Calculated properties

HfTiS3Se (Cm), +3.6% shear strain between [001] and [010] by rev-vdW-DF2 → ΔE vs. the undeformed cell 3.881 meV/atom, τ<sub>shear</sub> 1.842 GPa
MnAuLi (#107), constrained to the MnAuAg lattice by rSCAN → average DOS within approximately ±0.2 eV of the Fermi level 0.342 states/eV per atom, Fermi-surface average of v<sub>F</sub> 6.807 10⁵ m/s, spin polarisation of the electronic states near the Fermi level -18.29 %, maximum site-projected spin moment 4.057 μ_B
MgTiN<sub>2</sub> (#156) by RPA@r²SCAN → heat of formation -1.27 eV atom⁻¹
V<sub>3</sub>Fe<sub>2</sub>Pt (#156) by PBEsol → mean atomic volume 12.6 A^3/atom
Mg<sub>4</sub>SSe<sub>2</sub>Te (#42) by PBEsol → strong optical absorption onset E<sub>onset</sub> at 10 μm⁻¹ 3.638 eV, reflectivity at 589 nm 18.46 %, refractive index at 589 nm 2.507, k (589 nm) 0.000, refractive index at 193 nm 2.067, k (193 nm) 1.824
NbGe2 (I4/mmm), -0.75% biaxial strain in the (001) plane by HSE06 → calculated electronic band gap 0.00 eV [experiment: unstrained NbGe2 (P6222): band gap = 0 eV (a metal, no gap)]
Pt<sub>7</sub>Ni<sub>5</sub> (#25) by PET-OMat-S (machine-learned potential) → heat of formation -0.06 eV atom⁻¹
MoHf<sub>2</sub>Se<sub>3</sub>Te<sub>3</sub> (#156) by r²SCAN+rVV10 → average DOS within approximately ±0.2 eV of the Fermi level 0.265 states/eV per atom